Calculated properties

DFT-PBEsol gives tetragonal lithium silver gallium sulfide (LiAgGa2S4) (space group I-42m, tetragonal) (under biaxial strain of +2.4% in the (001) plane, other dimensions fixed) (remark: without LO-TO splitting) a highest zone-center phonon frequency of 361 cm-1. rVV10 gives rhombohedral Sn3SeS5 (space group R3, rhombohedral) (-1.5% [11-20] uniaxial strain) (remark: without LO-TO splitting) a highest zone-center phonon frequency of 308 cm-1. DFT-PBEsol predicts that hexagonal manganese germanide (Mn2Ge) (space group P63/mmc, hexagonal) (remark: without LO-TO splitting) has a highest zone-center phonon frequency of 306 cm-1. DFT-r2SCAN gives monoclinic Ba4ClF7 (space group Pm, monoclinic) (remark: without LO-TO splitting) a highest zone-center phonon frequency of 339 cm-1. DFT-HSE06 predicts that cubic Ta-Ni-Al compound TaNi2Al (space group Fm-3m, cubic) (biaxial ε_∥ = +1%, (001) plane) (remark: without LO-TO splitting) has a highest zone-center phonon frequency of 310 cm-1. DFT-PBEsol predicts that rhombohedral MgBa2N6C6O6 (space group R-3, rhombohedral) (remark: without LO-TO splitting) has a highest zone-center phonon frequency of 1550 cm-1. PET-MAD-S 1.6 (machine-learned potential) gives orthorhombic ordered Cs0.25Rb0.75HPo (space group Imm2, orthorhombic) (remark: without LO-TO splitting) a highest zone-center phonon frequency of 4313 cm-1. DFT-PBEsol gives triclinic AlTeSe (space group P1, triclinic) (remark: without LO-TO splitting) a highest zone-center phonon frequency of 327 cm-1. PET-MAD-S 1.6+D3(BJ) (machine-learned potential) predicts that orthorhombic TiAgCuFr2S4 (space group C222, orthorhombic) (remark: without LO-TO splitting) has a highest zone-center phonon frequency of 397 cm-1. r2SCAN+D3(BJ) predicts that orthorhombic N (space group C2221, orthorhombic) (at 2 GPa) (remark: without LO-TO splitting) has a highest zone-center phonon frequency of 2419 cm-1. In experiments on N2 (Pa-3) at ambient pressure, the highest zone-centre phonon is 2328 cm⁻¹ (Raman). DFT-r2SCAN gives orthorhombic CuYSSe (space group Cmm2, orthorhombic) (remark: without LO-TO splitting) a highest zone-center phonon frequency of 333 cm-1. DFT-r2SCAN predicts that tetragonal tantalum nickel silicide (TaNi2Si2) (space group I4/mmm, tetragonal) (remark: without LO-TO splitting) has a highest zone-center phonon frequency of 566 cm-1.